1. Au in Fm-3m: WC average volume per atom 17.4 Å³ per atom; vs expt.: volume = 16.96 Å³/atom (diffraction)
2. Fe3Ru in Pm-3m: PBEsol (remark: doubtful) average volume per atom 10.8 Å³ per atom
3. HfTiN in Pmn21: PBEsol average volume per atom 13.6 Å³ per atom
4. Tl2Ga2SeTe3 in Pma2: PBEsol average volume per atom 28.4 Å³ per atom
5. MgZn2O3 in P3m1: rigid-ion Morse (force field) average volume per atom 11.8 Å³ per atom
6. wurtzite CdSe: bond-order (force field) average volume per atom 27.6 Å³ per atom; vs expt.: volume = 28.05 Å³/atom (diffraction)
7. CsCl-type ZrRu: PBEsol average volume per atom 16.9 Å³ per atom; vs expt.: volume = 17.21 Å³/atom (diffraction)
8. AlGa3Sb3Bi in Pmm2: PBEsol average volume per atom 29.5 Å³ per atom
9. Ca2Pd3AuSi4 in C222: PET-MAD-S 1.6 (machine-learned potential) average volume per atom 17.7 Å³ per atom
10. In3GaPSbAs2 in Pm: PBEsol average volume per atom 27.5 Å³ per atom
11. KAgIn2Se4 in I-4: PW91 average volume per atom 32.1 Å³ per atom
12. Li3PS4 in I-42m: PET-OMat-S+D3(BJ) (machine-learned potential) average volume per atom 18.5 Å³ per atom
13. lautite (CuAsS): PET-OMat-S (machine-learned potential) average volume per atom 19.7 Å³ per atom; vs expt.: volume = 19.37 Å³/atom (diffraction)
14. SrPt3O4 in Pm-3n: MACE-MPA-0 (machine-learned potential) average volume per atom 12.9 Å³ per atom
15. AlBNP in P-6m2: PBE+D3(BJ) average volume per atom 14.1 Å³ per atom
16. Na6AsPSe8 in P-4: PBEsol average volume per atom 24.0 Å³ per atom
17. In2Al2AsPSb2 in Pm: revPBE+D3(BJ) average volume per atom 27.7 Å³ per atom
18. Al4B4N4SbAs3 in P-6m2: PBE+D3(BJ) average volume per atom 15.8 Å³ per atom
19. MgZnGe2O6 in R3: SevenNet-0 (machine-learned potential) average volume per atom 10.2 Å³ per atom
20. Hf2AlRu3 in P-3m1: LDA average volume per atom 15.0 Å³ per atom
21. WMoO6 in Pm: vdW-DF-C09 average volume per atom 12.3 Å³ per atom
22. HfZrSiGeO8 in I-4m2: SevenNet-l3i5+D3(BJ) (machine-learned potential) average volume per atom 11.4 Å³ per atom
23. Ge2BiSbS5 in Cm: r²SCAN average volume per atom 24.7 Å³ per atom
24. rock-salt ScN in Fm-3m: PBE average volume per atom 11.5 Å³ per atom; vs expt.: volume = 11.39 Å³/atom (diffraction)
25. ZrSc2N3 in Immm: PET-OMat-S (machine-learned potential) average volume per atom 11.7 Å³ per atom
26. In4Al2B2Sb7As in Amm2: r²SCAN average volume per atom 28.2 Å³ per atom
27. In3PAsSb in Imm2: r²SCAN average volume per atom 29.6 Å³ per atom
28. SnSi2Ge3 in Cm: PBE average volume per atom 24.4 Å³ per atom
29. WMo in P21/m: PBEsol average volume per atom 15.5 Å³ per atom
30. Cd2Mg2S3Te in Pm: PET-MAD-S 1.6 (machine-learned potential) average volume per atom 26.3 Å³ per atom
31. YAgMg in P-62m: PBEsol average volume per atom 22.6 Å³ per atom; vs expt.: volume = 23.37 Å³/atom (diffraction)
32. TiPtGe2 in Pmc21: PBE average volume per atom 17.0 Å³ per atom